| Formula | Symmetry | System | Functional | Remark | Highest phonon wavenumber at q = 0 (without LO–TO splitting) [cm^-1] | expt. |
|---|---|---|---|---|---|---|
| HfSnO4 | Pmma | - | r2SCAN | without LO-TO splitting | 965 | - |
| SnO (tin(II) oxide) | Pmn2₁ | -3% biaxial strain in the (010) plane | LDA | without LO-TO splitting | 479 | - |
| RbMg2AsSe | I-4m2 | -1.5% biaxial strain in the (001) plane, other dimensions held | PBEsol | without LO-TO splitting | 326 | - |
| Al₂InN₃ | Immm | - | PBE | without LO-TO splitting | 646 | - |
| CdTe₂Zn | P3m1 | - | PBEsol | without LO-TO splitting | 175 | - |
| FMgNZn | P3m1 | - | PBEsol | without LO-TO splitting | 646 | - |
| ZrAlN | P31m | - | MACE-MPA-0 (machine-learned potential) | without LO-TO splitting | 387 | - |
| InAlP2 | P3m1 | on the lattice of GaAlP2 | PBE | without LO-TO splitting | 467 | - |
| GeO₁₂Si₂Sn₃ | P2 | at 2.5 GPa | r2SCAN | without LO-TO splitting | 1041 | - |
| BaCrSb2 | I4/mmm | - | PET-OMat-S (machine-learned potential) | without LO-TO splitting | 200 | - |
| InB4N4P | R3m | - | PET-OMat-S (machine-learned potential) | without LO-TO splitting | 1265 | - |
| AuHf₂ | I4/mmm | - | PET-MAD-S 1.6 (machine-learned potential) | without LO-TO splitting | 155 | - |
| MoRu2Pt2Al4 | P3m1 | - | PET-OMat-S (machine-learned potential) | without LO-TO splitting | 316 | - |
| Cu₂InLuO₄ | P-3m1 | - | MACE-MPA-0 (machine-learned potential) | without LO-TO splitting | 672 | - |
| AsGa₄P₃ | Amm2 | +2.25% uniaxial strain along [100], other dimensions held | PBEsol | without LO-TO splitting | 349 | - |
| B1 lead sulphide | - | +0.75% biaxial strain in the (001) plane | PBE | doubtful; without LO-TO splitting | 51 | unstrained PbS (Fm-3m): highest zone-centre phonon 65 cm⁻¹ (at 300 K) |
| hexagonal-diamond germanium | P6₃/mmc | +3.6% biaxial strain in the (0001) plane, other dimensions held | SevenNet-l3i5 (machine-learned potential) | without LO-TO splitting | 214 | unstrained Ge (4-layer polytype, P63/mmc): highest zone-centre phonon 299 cm⁻¹ (powder, Raman) |
| ZrN (zirconium(III) nitride) | P6₃/mmc | on the lattice of NbN | PBE | without LO-TO splitting | 673 | - |
| MgO₂Zn | P-4m2 | +1.2% biaxial strain in the (100) plane | PBE | without LO-TO splitting | 506 | - |
| LaLi₄Rb | P6/mmm | -3% uniaxial strain along [0001], other dimensions held | MACE-MPA-0 (machine-learned potential) | doubtful: it relaxed to a cell whose proportions differ from the given one's by over 8%; without LO-TO splitting | 265 | - |
| GeSi₃ | P3m1 | +2% biaxial strain in the (10-10) plane, other dimensions held | PBE | without LO-TO splitting | 466 | Si0.75Ge0.25 (diamond-type random alloy, Fd-3m): highest zone-centre phonon 502 cm⁻¹ (film, 300 K, Raman scattering) |
| Cl₅Rb₃Zn | I4/mcm | - | PET-OMat-S (machine-learned potential) | without LO-TO splitting | 289 | - |
| GaN₃Sc₂ | I4/mmm | - | PET-MAD-S 1.6 (machine-learned potential) | without LO-TO splitting | 659 | - |
| zinc-blende InP | F-43m | +1.2% shear strain between [110] and [001] | Vashishta (force field) | without LO-TO splitting | 322 | unstrained InP (zinc blende, F-43m): highest zone-centre phonon 302 cm⁻¹ (confocal micro-Raman) |
| MoPt₄Si₆Ta | Pm | - | MACE-MPA-0 (machine-learned potential) | without LO-TO splitting | 355 | - |
| Mg₃SeTe₂ | Imm2 | +2.25% biaxial strain in the (010) plane | LDA | without LO-TO splitting | 282 | - |
| CdMgO₄Sn₂ | Pm | - | MACE-MPA-0+D3(BJ) (machine-learned potential) | without LO-TO splitting | 564 | - |
| TiSi4C5 | R3m | - | PET-OMat-S (machine-learned potential) | without LO-TO splitting | 876 | - |
| BiPd₂Zn | Fm-3m | - | PET-OMAD-S (machine-learned potential) | without LO-TO splitting | 123 | - |
| FeSi-type RuSi | P213 | +3% biaxial strain in the (001) plane | AM05 | without LO-TO splitting | 444 | - |
| CdHgO₇V₂ | C2 | - | SevenNet-l3i5 (machine-learned potential) | without LO-TO splitting | 872 | - |
| Mg₂PbSSe₂ | P-3m1 | on the lattice of PbCd2SSe2 | PBE | without LO-TO splitting | 273 | - |